{"formula": "MgSc2Ru4Al", "sg": "P4/mmm", "xc": "AM05", "electronic DOS in a window of about ±0.4 eV centered on the Fermi energy [states/eV per atom]": 1.003}
{"formula": "perite (PbBiO2Cl)", "case": "(110) surface plane, 10.2 Å film", "xc": "PBEsol", "calculated lowest direct band-gap energy E_dir [eV]": 2.174, "measured": "PbBiO2Cl (Cmcm): optical gap 2.45 eV (at an unstated temperature, by diffuse reflectance, on a powder)"}
{"formula": "ZrTiSn", "case": "slab cut parallel to the (001) plane, about 8 Å thick (on the ordered crystal's own axes)", "xc": "r²SCAN", "electronic DOS in a window of about ±0.2 eV centered on the Fermi energy [states/eV per atom]": 0.856, "spin polarization near the Fermi level [%]": 12.50, "maximum atom-resolved spin moment [μB]": 0.830}
{"formula": "CsCuBr3", "sg": "I4/mmm", "case": "(100) surface plane, 3.7 Å film", "xc": "r²SCAN", "remark": "doubtful: the gap is so narrow that the bands may be crossed or inverted", "calculated lowest direct band-gap energy E_dir [eV]": 0.022}
{"formula": "Sc3Sn", "sg": "Pm-3m", "xc": "SCAN", "mean atomic volume [Å³/atom]": 22.8}
{"formula": "Ni2Mo3O8", "sg": "P63mc", "case": "H atom occupying an O lattice site (HO) (next to 2 Mo and 2 Ni), 1 in 16", "xc": "PBEsol", "remark": "doubtful: the moment doesn't fit the electron count, so bands are partly filled on this k-mesh", "cell spin magnetic moment [μB]": 4.384, "maximum atom-resolved spin moment [μB]": 1.458}
{"formula": "MgLaZnIn", "sg": "F-43m", "case": "(110) surface plane, 10.2 Å film", "xc": "r²SCAN", "surface energy σ [J/m2]": 0.81}
{"formula": "Ba6Mg2In", "sg": "Fmmm", "case": "(100) surface plane, 12.1 Å film", "xc": "HSE06", "work function Φ [eV]": 2.53}